Simulation summary

When WRuCo4 in F-43m is calculated with LDA (VWN), the total magnetic moment per atom is 0.41 μB per atom.
We ran rSCAN on cubic intermetallic NbCu2 in Fd-3m and found that its total magnetic moment per atom is 0.43 μB per atom.
When trigonal intermetallic Ni2CoAl3 in P3m1 is calculated with HSE, the total magnetic moment per atom is 0.37 μB per atom.
We ran r²SCAN on hexagonal intermetallic AgCo7 in P-6m2 and found that its total magnetic moment per atom is 1.58 μB per atom.
When cubic intermetallic TiRuFeAl in F-43m is calculated with r²SCAN, the total magnetic moment per atom is 0.23 μB per atom.
When orthorhombic MnAl2Ge (manganese aluminum germanide) in Cmcm ((010)-plane biaxial strain: -3%) is calculated with r²SCAN, the total magnetic moment per atom is 0.23 μB per atom.
When orthorhombic intermetallic ZnNi5 in Cmmm (uniaxially strained by +3% along [100], zero transverse strain) is calculated with HSE, the total magnetic moment per atom is 0.58 μB per atom.
We ran WC on MnIrCoSn in F-43m (+2% uniaxial strain along [110]) and found that its total magnetic moment per atom is 1.25 μB per atom.
When tetragonal intermetallic Sc5MnPd4 in P4/mmm is calculated with GGA-PBEsol, the total magnetic moment per atom is 0.09 μB per atom.
We ran HSE06+D3(BJ) on TaCoS2 in P21/c (at 6 GPa) and found that its total magnetic moment per atom is 0.26 μB per atom.
When cubic intermetallic FeZn12 in Im-3 is calculated with r²SCAN, the total magnetic moment per atom is 0.19 μB per atom.
We ran vdW-DF2 on Hf2Co6B in Fm-3m and found that its total magnetic moment per atom is 0.30 μB per atom.
We ran DFT-LDA on tetragonal intermetallic Pt2CoAl2 in I4/mmm and found that its total magnetic moment per atom is 0.32 μB per atom.
When orthorhombic intermetallic MoRh2Co in Cmcm is calculated with MN15-L (remark: doubtful), the total magnetic moment per atom is 0.33 μB per atom.
We ran HSE on tetragonal intermetallic CrCo4Ga3 in P4/mmm and found that its total magnetic moment per atom is 1.01 μB per atom. Experiment gives CoCr0.25Ga0.75 (alloy) a saturation moment per atom of 0.35 μB (0 K, quenched, bulk magnetic measurements).
We ran r²SCAN on MnB in Cmcm and found that its total magnetic moment per atom is 1.05 μB per atom. In the lab, MnB (Cmcm) shows a saturation moment per atom of 0.77 μB (10 K, vibrating-sample magnetometry).
When Fe4Ag3Pt2 in Imm2 (on the lattice of Fe4Ni3Pt2) is calculated with GGA-PBEsol, the total magnetic moment per atom is 1.13 μB per atom.
We ran GGA-PBEsol on monoclinic SrCoNiP2 (strontium cobalt nickel phosphide) in C2 and found that its total magnetic moment per atom is 0.07 μB per atom.
When trigonal EuCd2P2 (europium cadmium phosphide) in P-3m1 is calculated with GGA-PBEsol, the total magnetic moment per atom is 1.40 μB per atom. Experimentally, EuCd2P2 (P-3m1) has a saturation moment per atom of 1.38 μB (trigonal CaAl2Si2-type, 1.8 K, magnetometry).
We ran OFR2 on orthorhombic NiO3Sb in Pnma (remark: not the ground state) and found that its total magnetic moment per atom is 0.36 μB per atom.
We ran HSE on orthorhombic Ba4NiO8Sb in Cmmm and found that its total magnetic moment per atom is 0.07 μB per atom.
When hexagonal GdLaO3 (gadolinium lanthanum oxide) in P63/mmc is calculated with PBEsol+SOC, the total magnetic moment per atom is 1.39 μB per atom.
We ran DFT-LDA on trigonal Zr2Nb3CrN6 (zirconium niobium chromium nitride) in P3m1 (ferromagnetic order) and found that its total magnetic moment per atom is 0.16 μB per atom.
When MnB2 in P6/mmm (+1.2% uniaxial strain along [0001]) is calculated with mTASK, the total magnetic moment per atom is 0.00 μB per atom. In experiments on unstrained MnB2 (AlB2 type, P6/mmm), the saturation moment per atom is 0.0633 μB.